DFT results

Compound & Space group & Case & Method & Remark & Result & experiment \\
\hline
BaAgZnGa2 & I-4m2 & - & LDA & - & cell volume per atom 21.2 Å^3/atom & - \\
ZrAu$_{3}$NaTe$_{4}$ & P-43m & - & SevenNet-l3i5 (machine-learned potential) & - & formation energy per atom -0.53 eV per atom & - \\
AlFe$_{6}$Ge & P4/mmm & - & r2SCAN+rVV10 & - & cell volume per atom 12.0 Å^3/atom & - \\
Sr3Ti2SnO9 & P-3m1 & -2.4% uniaxial strain along [11-20] & PBEsol & without LO-TO splitting & maximum zone-center phonon frequency (no LO-TO splitting) 840 cm^-1 & - \\
SnAg$_{3}$NaSe$_{4}$ & P-43m & - & MS1 & - & hole conductivity effective mass (directional harmonic mean) 0.454 mₑ & - \\
Bi$_{2}$Sr$_{2}$Se$_{7}$ & Imma & - & r2SCAN & - & electronic DOS in a window of about ±0.4 eV centered on the Fermi energy 0.281 states/eV per atom & - \\
CoFeTiSi & F-43m & lattice fixed to that of CrFeCoSi & BEEF-vdW & - & magnetic moment per atom 0.25 Bohr magnetons per atom & unstrained CoFeTiSi (F-43m): saturation moment per atom = 0.3108 μB (magnetometry) \\
CaMg2Ag3 & P4/mmm & - & PET-OMat-S (machine-learned potential) & - & bulk modulus B 51 GPa & - \\
AgPt2Zn2Ga2 & R-3m & - & SCAN & - & electronic DOS in a window of about ±0.2 eV centered on the Fermi energy 0.269 states/eV per atom & - \\
SnMg$_{2}$GeP$_{4}$ & I-4 & - & LDA & - & ε$_{∞}$ (isotropic average) 9.667; static refractive index n(0) averaged over directions 3.109 & - \\
RhMnTiGe & F-43m & (001) in-plane biaxial strain of -1.6% & MACE-MPA-0 (machine-learned potential) & - & wavenumber of the lowest-lying optical phonon at the Brillouin zone centre (negative if imaginary) 177.5 cm^-1 & - \\
Cd$_{5}$S$_{2}$Te$_{3}$ & I-4m2 & - & PET-OMAD-S (machine-learned potential) & - & cell volume per atom 30.1 Å^3/atom & - \\